{"formula": "La6LuScO2", "sg": "Fm-3m", "case": "+1% biaxial strain in the (001) plane", "xc": "HSE06", "calculated band gap [eV]": 0.0}
{"formula": "MgFePt2 intermetallic", "sg": "P4/mmm, No. 123", "case": "+0.5% biaxial strain in the (001) plane", "xc": "r2SCAN", "remark": "without LO-TO splitting", "highest zone-center phonon frequency [cm-1]": 306}
{"formula": "BCd2Cl2CsO3", "sg": "R32, No. 155", "xc": "LDA", "hole mass (harmonic mean over directions) [m_e]": 2.021, "shear modulus (Hill average) [GPa]": 8.06, "Young's modulus (Hill average) [GPa]": 22.04, "elastic constant C11 [GPa]": 65.78, "elastic constant C12 [GPa]": 32.91, "elastic constant C13 [GPa]": 20.73}
{"formula": "MgCdPb2P4", "sg": "I-4", "xc": "r2SCAN", "hole mass (harmonic mean over directions) [m_e]": 0.097}
{"formula": "Ca2ReNi2 intermetallic", "sg": "C2/m, No. 12", "xc": "r2SCAN", "bulk modulus [GPa]": 83}
{"formula": "C4Si2Ta3Ti3", "sg": "P3m1, No. 156", "xc": "LDA", "density of states within about 0.4 eV of the Fermi level [states/eV per atom]": 0.368}
{"formula": "YTiN2", "sg": "R-3m", "xc": "PET-OMat-S (machine-learned potential)", "shear modulus (Hill average) [GPa]": 134.3, "Young's modulus (Hill average) [GPa]": 328.3, "elastic constant C11 [GPa]": 350.6, "elastic constant C12 [GPa]": 106.0, "elastic constant C13 [GPa]": 115.8, "elastic constant C33 [GPa]": 398.7}
{"formula": "Sc2RuIn", "sg": "P4/mmm", "case": "at 1.5 GPa", "xc": "PBEsol", "remark": "without LO-TO splitting", "highest zone-center phonon frequency [cm-1]": 301}
{"formula": "yttrium copper oxide (Y2CuO2)", "sg": "I4/mmm, No. 139", "case": "on the lattice of Y2AuO2", "xc": "MACE-MPA-0 (machine-learned potential)", "lowest optical phonon at the zone centre (negative if imaginary) [cm⁻¹]": 43.89}
{"formula": "Sc5Rh", "sg": "C2/m", "xc": "PET-MAD-S 1.6 (machine-learned potential)", "bulk modulus [GPa]": 64}
{"formula": "Au2CdSiS4", "sg": "Pmn21", "xc": "PET-MAD-S 1.6 (machine-learned potential)", "shear modulus (Hill average) [GPa]": 12.54, "Young's modulus (Hill average) [GPa]": 32.66, "Poisson's ratio (Hill average)": 0.302, "longitudinal speed of sound in a polycrystal [km/s]": 2.686, "transverse speed of sound in a polycrystal [km/s]": 1.431, "elastic Debye temperature [K]": 168.7}
{"formula": "ordered W0.5Mo0.5Pt", "sg": "P4/mmm, No. 123", "xc": "PET-OMat-S (machine-learned potential)", "bulk modulus [GPa]": 270}
{"formula": "TiTaNb intermetallic", "sg": "P3m1, No. 156", "observed": "TiTaNb (alloy, Im-3m): Debye temperature = 222 K (calorimetric, T³ term of normal-state heat capacity)", "xc": "PET-OMat-S (machine-learned potential)", "elastic constant C44 [GPa]": 36.96, "Poisson's ratio (Hill average)": 0.391, "longitudinal speed of sound in a polycrystal [km/s]": 4.411, "transverse speed of sound in a polycrystal [km/s]": 1.863, "elastic Debye temperature [K]": 239.8}
{"formula": "CaF6He2Sn", "sg": "Fm-3m, No. 225", "xc": "PET-MAD-S 1.6 (machine-learned potential)", "volume [Å³/atom]": 15}
{"formula": "O2Sc2Se", "sg": "P-3m1, No. 164", "case": "-3% uniaxial strain along [0001]", "xc": "SevenNet-l3i5 (machine-learned potential)", "remark": "without LO-TO splitting", "highest zone-center phonon frequency [cm-1]": 495}
{"formula": "F6SiZn", "sg": "R-3, No. 148", "xc": "r2SCAN", "volume [Å³/atom]": 11}